Q: What does r²SCAN give for a freestanding sheet of TaPtS<sub>3</sub>Se (in-plane strain: -2%, biaxial) (remark: doubtful)?
A: The work function is 5.0 eV.

Q: What does HSE give for GaAl2N3 (Immm)?
A: The computed smallest direct gap is 4.230 eV.
Experimentally, GaAl2N3 (alloy, P63mc) has a band gap of 4.87 eV (film, optical transmittance and reflectance).

Q: What does GGA-PBEsol give for Sr<sub>2</sub>LaNbO<sub>6</sub> (Pmm2) (+1.5% (001) biaxial strain)?
A: The longest distance from O to its first shell of neighbours is 2.369 Å and the strain normal to the (001) plane is -2.089 %.

Q: What does DFT-LDA give for PbSnPAs (R3m)?
A: The volume is 31 Å³/atom.

Q: What does GGA-PBE give for Si<sub>3</sub>Ge<sub>5</sub> (Pm) (+1% (010) biaxial strain)?
A: The volume is 23 Å³/atom.

Task: estimate the GGA-PBE result for TiPb2TaO6 (P4/mmm) (at 12 GPa).
Answer: volume 12 Å³/atom

Q: What does GGA-PBEsol give for Hf<sub>4</sub>WSi<sub>5</sub> (R-3m)?
A: The volume is 18 Å³/atom.

Q: What does PET-OMat-S (machine-learned potential) give for MnSn<sub>2</sub> (I4/mcm)?
A: The volume is 19 Å³/atom.
When it is measured, the volume is 19.94 Å³/atom (157 K, diffraction).

Q: What does r2SCANh give for rock-salt ScN (Fm-3m) (+3.6% biaxial strain in the (001) plane, other dimensions held)?
A: The computed band gap is 1.0 eV.
Experimentally, unstrained ScN (Fm-3m) has a band gap of 0.9 eV.

Task: estimate the GGA-PBE result for Ti<sub>4</sub>Mo<sub>4</sub>C<sub>5</sub> (Cm).
Answer: energy of formation -0.5 eV/atom

Q: What does HSEsol give for ZrTi<sub>3</sub>O<sub>8</sub> (Cm)?
A: The computed smallest direct gap is 4.494 eV.

Task: estimate the GGA-PBEsol result for PbSi<sub>5</sub>Ge<sub>4</sub>C<sub>2</sub> (Cm) ((001) biaxial strain, ε<sub>∥</sub> = +1.5%, ε<sub>⊥</sub> = 0).
Answer: computed band gap 0.0 eV

Q: What does r²SCAN give for LaGe<sub>3</sub> (Pm-3m)?
A: The density of states within about 0.2 eV of the Fermi level is 0.563 states/eV per atom, the shear modulus (Hill average) is 41.14 GPa, the Young's modulus (Hill average) is 103.7 GPa, the elastic constant C11 is 116.7 GPa, the elastic constant C12 is 50.14 GPa and the elastic constant C44 is 47.39 GPa.

Task: estimate the MACE-MPA-0 (machine-learned potential) result for InGa<sub>4</sub>Sb<sub>5</sub> (I-4).
Answer: energy of formation -0.2 eV/atom

Task: estimate the DFT-LDA result for SnSi<sub>2</sub>C<sub>3</sub> (P3m1) (remark: doubtful: it includes the strain energy of another functional's geometry).
Answer: energy of formation 0.5 eV/atom

Task: estimate the PBE0@PBE result for a freestanding sheet of PtTe<sub>2</sub> (uniaxial strain ε<sub>xx</sub> = +0.75%, x ∥ shortest lattice vector).
Answer: computed band gap 1.6 eV

Task: estimate the GGA-PBE result for InGaSeTe (Fmmm) (uniaxial ε_[100] = +3.6%, ε<sub>⊥</sub> = 0) (remark: doubtful: the gap is so narrow that the bands may be crossed or inverted).
Answer: computed smallest direct gap 0.021 eV

Task: estimate the r²SCAN result for GaInO<sub>3</sub> (R-3) (using the ScInO<sub>3</sub> cell parameters).
Answer: mean distance to the nearest neighbour 2.059 Å and mean distance from the Ga site to its 6 nearest neighbours 2.079 Å

Task: estimate the GGA-PBE result for ScNbO<sub>4</sub> (I-4m2) (remark: doubtful: it includes the strain energy of another functional's geometry).
Answer: energy of formation -3.1 eV/atom

Task: estimate the r²SCAN result for Sn<sub>5</sub>GeSi<sub>4</sub> (Imm2).
Answer: computed smallest direct gap 0.976 eV

Q: What does GGA-PBE give for tetragonal Hf2SrBaO6 (P4/mmm) (-1% biaxial strain in the (001) plane) (remark: doubtful)?
A: The hole mass (harmonic mean over directions) is 1.260 m_e and the energy relative to the unstrained cell is 3.667 meV/atom.

Task: estimate the PET-OMat-S (machine-learned potential) result for Lu<sub>2</sub>FeCoC<sub>2</sub> (Pmmm) ((100) biaxial strain, ε<sub>∥</sub> = +2.4%, ε<sub>⊥</sub> = 0).
Answer: energy relative to the unstrained cell 17.02 meV/atom and mean in-plane stress, positive in tension 7.472 GPa

Task: estimate the TASK result for CuAu-ordered AlGaAs<sub>2</sub>.
Answer: hole mass (harmonic mean over directions) 0.219 m_e

Task: estimate the GGA-PBEsol result for ScAlO3 (C2/m) (-2.25% uniaxial strain along [100]).
Answer: energy relative to the unstrained cell 3.454 meV/atom and uniaxial stress, positive in tension -4.065 GPa

Task: estimate the SCAN result for HfZrCrN<sub>3</sub> (P3m1) (remark: not the ground state).
Answer: density of states within about 0.2 eV of the Fermi level 0.271 states/eV per atom, spin polarisation near the Fermi level -11.56 % and largest spin moment on one atom 2.296 μB

Task: estimate the GGA-PBE result for Ir2NiSi6 (I4/mmm).
Answer: volume 15 Å³/atom

Q: What does r2SCAN+rVV10 give for Li<sub>2</sub>AgAl (Fm-3m)?
A: The energy of formation is -0.1 eV/atom.

Task: estimate the PET-MAD-S 1.6 (machine-learned potential) result for Sn<sub>2</sub>GePb (P3m1) (remark: without LO-TO splitting).
Answer: top optical phonon 243 cm-1

Task: estimate the GGA-PBE result for a freestanding sheet of Sb<sub>2</sub>Te<sub>3</sub> (uniaxial strain ε<sub>xx</sub> = +0.8%, x ∥ shortest lattice vector) (remark: without LO-TO splitting).
Answer: top optical phonon 169 cm-1

Q: What does HSE06@PBE give for NaCl-type SrSe?
A: The computed band gap is 3.2 eV.
Experiment gives it a band gap of 3.81 eV (single crystal, optical spectra).

Q: What does GGA-PBE give for paraelectric LiNbO<sub>3</sub> (R-3c) (-1% (11-20) biaxial strain)?
A: The strain normal to the (11-20) plane is 0.598 %.

Q: What does GGA-PBE give for a freestanding sheet of ordered CuGaSe0.5S0.5Te?
A: The density of states within about 0.2 eV of the Fermi level is 0.231 states/eV per atom.